r2SCAN predicts that Co$_{2}$H$_{6}$Sr [P6$_{3}$/mcm, hexagonal] has an atomic volume of 9.1 Å^3/atom.
r²SCAN+rVV10 predicts that Na2Al2As2O7 [P-3m1] has an atomic volume of 14.7 Å^3/atom.
r²SCAN+rVV10 predicts that AgSbYb [Pnma, orthorhombic] has an atomic volume of 23.8 Å^3/atom. In experiments on it, the volume is 24.57 Å³/atom (diffraction).
r2SCAN predicts that BaCuH$_{3}$ [P6$_{3}$mc, hexagonal] has an atomic volume of 13.7 Å^3/atom.
r2SCAN gives FeLa$_{3}$O$_{6}$ [Cmc2$_{1}$, orthorhombic] an atomic volume of 15.8 Å^3/atom.
r2SCAN gives GeLiMnPt [F-43m, cubic] an atomic volume of 14.2 Å^3/atom.
r2SCAN gives In$_{3}$MgZr [P4/mmm, tetragonal] an atomic volume of 22.0 Å^3/atom.
r2SCAN predicts that CsNiO2 [Cmcm] has an atomic volume of 21.1 Å^3/atom.
PBE gives As$_{2}$BCs$_{3}$ [C2/c, monoclinic] an atomic volume of 40.7 Å^3/atom.
r²SCAN+U gives CuLi$_{4}$Ni$_{3}$O$_{8}$ [C2/m, monoclinic] an atomic volume of 8.5 Å^3/atom.
r2SCAN predicts that FeLi$_{2}$O$_{4}$Pd [P-1, triclinic] has an atomic volume of 9.5 Å^3/atom.
r2SCAN predicts that B-type scandium oxide [C2/m, monoclinic] has an atomic volume of 11.1 Å^3/atom. In the lab, Sc2O3 (Ia-3) shows a volume of 11.80 Å³/atom (diffraction).
r²SCAN+rVV10 gives BePRb [Pmn2$_{1}$, orthorhombic] an atomic volume of 22.5 Å^3/atom.
r2SCAN gives AlCl6InSn [P1] an atomic volume of 33.4 Å^3/atom.
r²SCAN+rVV10 gives RbAgBr3 [Pm-3m] an atomic volume of 30.3 Å^3/atom.
r2SCAN predicts that RhSmZn [Pnma, orthorhombic] has an atomic volume of 19.3 Å^3/atom.
r2SCAN gives Al$_{3}$Hf$_{2}$Ir [P6$_{3}$/mmc, hexagonal] an atomic volume of 16.6 Å^3/atom.
r²SCAN+U predicts that Lu$_{2}$MnNiO$_{6}$ [R3, rhombohedral] has an atomic volume of 11.0 Å^3/atom.
PBE predicts that Te$_{3}$Tl$_{5}$ [I4/mcm, tetragonal] has an atomic volume of 33.7 Å^3/atom. When Te3Tl5 (I4/mcm) is measured, the volume is 31.37 Å³/atom (diffraction).
r2SCAN gives ScBO$_{3}$ (scandium borate) [P6$_{3}$22, hexagonal] an atomic volume of 10.2 Å^3/atom. In experiments on ScBO3 (R-3c), the volume is 9.93 Å³/atom (diffraction).
r2SCAN predicts that Cd$_{2}$Ge$_{2}$Sr [I4/mmm, tetragonal] has an atomic volume of 23.9 Å^3/atom. As measured, it has a volume of 24.18 Å³/atom (diffraction).
r2SCAN gives As$_{3}$La$_{3}$MnO [R3m, rhombohedral] an atomic volume of 24.8 Å^3/atom.
r²SCAN+U predicts that F$_{8}$Fe$_{2}$Zn [C2/m, monoclinic] has an atomic volume of 12.7 Å^3/atom.
r²SCAN+U gives Cr3GeO6 [P312] an atomic volume of 11.0 Å^3/atom.